Computed values

Calculations on the Ta-Cu compound TaCu3 (space group Pmmn, no. 59) with BEEF-vdW yield a V/N of 14 A^3/atom.

Calculations on the U-Pd-Ga compound UPd2Ga2 (space group I4/mmm, no. 139) with MACE-MPA-0 (machine-learned potential) yield a Hill shear modulus of 19.74 GPa, a VRH Young's modulus of 55.48 GPa, a highest phonon frequency at q = 0 for the cell used in the calculation of 216.7 1/cm and a Poisson's ratio (Voigt–Reuss–Hill average) of 0.406.

Calculations on AgGaO8Se2 (space group C2/m, no. 12) (+2.4% uniaxial strain along [001]) with HSE12s yield a computed energy gap of 3.8 eV.

Calculations on tin sulfide (SnS) (space group P63/mmc, no. 194) with r2SCAN yield a V/N of 25 A^3/atom. In the lab, SnS (Pnma) shows a volume of 24.31 Å³/atom (diffraction).

With r2SCAN, we obtain for nickel manganese antimonide (Ni5Mn2Sb) (space group I4/mmm, no. 139) a V/N of 12 A^3/atom.

With HSE06, we obtain for GaBAs2 (space group Pmc21) a computed energy gap of 0.8 eV.

With HSE06, we obtain for vacancy-ordered double perovskite Cl6PtRb2 (space group Fm-3m, no. 225) (+1% biaxial strain in the (001) plane, other dimensions held) a computed energy gap of 3.3 eV.

With r2SCAN, we obtain for tin zirconium oxide (Sn2ZrO4) (space group P42/mbc, no. 135) a Hill shear modulus of 19.26 GPa, a VRH Young's modulus of 52.37 GPa, an elastic modulus C11 of 67.76 GPa, an elastic modulus C12 of 64.48 GPa and an elastic modulus C13 of 33.55 GPa.

With revTPSS, we obtain for Mg6SeTe5 (space group C2/m, no. 12) (+3.6% shear strain between [001] and [010]) a conduction-band effective mass of 0.24 m_e.

Calculations on FGaN (space group C2/m, no. 12) with rVV10 yield a computed minimum direct energy gap of 3.109 eV.

With evGW0@r²SCAN, we obtain for S2Sb (space group C2/m, no. 12) (+3% biaxial strain in the (001) plane) a computed energy gap of 1.5 eV.

Calculations on ordered Hf0.75Zr0.25Fe (space group P4/mmm, no. 123) with PBEsol yield a density of electronic states g(E) within roughly 0.2 eV on either side of the Fermi level of 0.462 states/eV per atom.

Calculations on the Mn-Ga-Al compound MnGaAl2 (space group I4/mmm, no. 139) with PBEsol yield a formation enthalpy of -0.2 eV atom⁻¹.

With PBEsol, we obtain for the Ni-Cu compound Ni5Cu7 (space group P3m1, no. 156) (at 4.5 GPa) a V/N of 11 A^3/atom.

With PBEsol+DMFT, we obtain for Ta2NbW2V4 (space group C2/m) a largest persistent d-electron local moment in the paramagnet of 0.441 μ_B, a largest unscreened (instantaneous) d-shell local moment of 1.906 μ_B and an effective mass enhancement of 1.257.

With PBEsol, we obtain for chalcopyrite As2CdGe (+0.75% biaxial strain in the (110) plane) a perpendicular strain ε⊥ along the (110) normal of -0.542 %.

With PBEsol+SOC, we obtain for ordered Fe3Si0.5Ge0.5 (space group P4/mmm, no. 123) (spins alternating (100) planes) a net spin moment of 0.1 μ_B/atom.

With r2SCAN, we obtain for CsGaTe2 (space group Ama2) a computed energy gap of 1.7 eV.

With HSE06, we obtain for monoclinic BaBiO3 (space group C2/m, no. 12) (at 3 GPa) a computed minimum direct energy gap of 2.071 eV.

Calculations on zirconium vanadium rhenium germanide (Zr2VReGe2) (space group P-4m2, no. 115) with r2SCAN yield a computed energy gap of 0.0 eV.

Calculations on EuCa2Sn4 (space group Immm) with BEEF-vdW yield a net spin moment of 1.0 μ_B/atom.

Calculations on tungsten oxide (WO3) (space group Pm-3m, no. 221) (at 10 GPa) with HSE06 (remark: doubtful) yield a conduction-band effective mass of 0.26 m_e. Measurements on WO3 (P21/c) at ambient pressure find an electron mass of 0.9 m_e (298 K, approximate value).

With PBEsol, we obtain for the Co-Sn-Pb compound Co2Sn3Pb (space group Fmm2, no. 42) a lowest Γ-point phonon frequency excluding acoustic modes (imaginary reported as negative) of 91.74 1/cm.

With LAK, we obtain for Ba2SrAlO (space group P4/mmm) a formation enthalpy of -1.2 eV atom⁻¹.

With SevenNet-0 (machine-learned potential), we obtain for CdNaPS4 (space group I-4, no. 82) a lowest Γ-point phonon frequency excluding acoustic modes (imaginary reported as negative) of 22.14 1/cm.

With r²SCAN+D4, we obtain for cesium silver oxide (CsAgO) (space group I4/mmm, no. 139) a V/N of 27 A^3/atom. Experimentally, CsAgO (I4/mmm) has a volume of 26.96 Å³/atom (diffraction).

With PBEsol, we obtain for rubidium ruthenium fluoride (Rb2RuF6) (space group P-3m1, no. 164) (on the lattice of Cs2RuF6) an average nearest-neighbor distance ⟨dNN⟩ of 2.191 Å and an average of the 12 shortest interatomic distances from the Rb site of 3.142 Å.

With PBEsol, we obtain for Ba2Sc2S5 (space group Ima2) a formation enthalpy of -2.0 eV atom⁻¹.

With r²SCAN+D3(BJ), we obtain for C6H6N4O2 (space group P-1, no. 2) a V/N of 9 A^3/atom. In the lab, it shows a volume of 9.31 Å³/atom (153 K, diffraction).

Calculations on MgRuNi2C (space group P4/mmm) with WC yield a density of electronic states g(E) within roughly 0.2 eV on either side of the Fermi level of 0.297 states/eV per atom.

Calculations on silver indium sulfide (AgInS) (space group Ima2, no. 46) with r²SCAN+D3(BJ) yield a V/N of 25 A^3/atom.

Calculations on Lu8O8H7F (space group R3m) (at 15 GPa) with DD-r²SCANH yield a computed minimum direct energy gap of 5.188 eV.